Calculated properties

| Formula | Symmetry | Case | experiment | Functional | Result |
|---|---|---|---|---|---|
| PtB | P63/mmc | - | volume 9.91 Å³/atom (diffraction) | PBEsol | atomic volume 10.8 A^3/atom |
| Cr3Mn2 | I4/mmm | (112) surface | - | r2SCAN+rVV10 | surface energy 2.36 J/m2 |
| Ca<sub>2</sub>Si | P4/n, no. 85 | - | - | r2SCAN+rVV10 | total magnetic moment per atom 0.00 Bohr magnetons per atom |
| Ga<sub>7</sub>B<sub>3</sub> | Fm-3, no. 202 | - | - | r²SCAN | formation enthalpy 0.16 eV atom⁻¹ |
| AuCaAs | P6<sub>3</sub>/mmc, no. 194 | (10-12)-oriented surface | - | r2SCAN+rVV10 | surface energy 0.90 J/m2 |
| CaCuGe3 | Cmmm | - | - | r²SCAN | atomic volume 19.2 A^3/atom |
| Zn2In2NbN5 | P21 | - | - | r²SCAN | calculated density 6.34 g/cm3; energy relative to the most stable decomposition products 12 meV per atom; cohesive energy 4.21 eV atom⁻¹ |
| Mn<sub>2</sub>SiC | P6<sub>3</sub>/mmc, no. 194 | double counting: fixed, bands: pbesol, kelvin: 600 | - | PBEsol+DMFT at 600 K with a fixed double counting, paramagnetic | paramagnetic DMFT band gap 0.0 eV; m*/m<sub>band</sub> (DMFT) 3.32; DMFT-calculated electronic heat capacity coefficient per f.u. 70.4 mJ/(mol K²); largest PM-state long-lived site magnetic moment along one axis calculated with DMFT 1.33 μ_B; maximum DMFT instantaneous local moment √⟨m_z²⟩ 2.27 μ_B |